First-principles data

As measured, MgTe (P63mc) has a volume of 33.00 Å³/atom (diffraction). With r²SCAN, we obtain for MgTe (Cm) a volume of 33.8 Å³/atom.
With PET-MAD-S 1.6 (machine-learned potential), we obtain for In6AlAs6Bi (R3m) a volume of 28.8 Å³/atom.
Calculations on HgZn3S3Te (R3m) (-0.8% uniaxial strain along [1-100]) with PET-MAD-S 1.6+D3(BJ) (machine-learned potential) yield a volume of 22.5 Å³/atom.
Calculations on AlKTe2 (I4/mcm) with SG4 yield a volume of 30.9 Å³/atom.
Calculations on Re3TaTi2 (P3m1) with MACE-MPA-0 (machine-learned potential) yield a volume of 15.6 Å³/atom.
With PET-OMAD-S (machine-learned potential), we obtain for LuN4Zr3 (Pm-3m) a volume of 11.9 Å³/atom.
Calculations on MgMnSi (P4/nmm) with r2SCAN+D3(BJ) (remark: not the ground state) yield a volume of 15.4 Å³/atom.
With GGA-PBEsol, we obtain for CdS2Sn (C2/m) (-2.4% biaxial strain in the (001) plane) a volume of 21.2 Å³/atom.